Computed values

We ran CHGNet 0.3.0 (machine-learned potential) on the (001) surface of rutile VO2 (space group P42/mnm) (7.1 Å film) and found that its surface energy is 0.93 J/m².
We ran r2SCAN+SOC on 1T-PtTe2 (remark: doubtful: it includes the strain energy of another functional's geometry) and found that its energy of formation is -0.38 eV per atom. In experiments on PtTe2 (P-3m1), the formation enthalpy is -81 kJ/mol (powder, 298.15 K, calorimetry).
When CaAsTe3 (space group R-3) is calculated with optB88-vdW, the calculated smallest direct gap is 0.841 eV.
When rhombohedral MnGeO3 (space group No. 161) is calculated with PBE, the lattice constant a is 5.189 Å and the lattice constant c is 13.33 Å.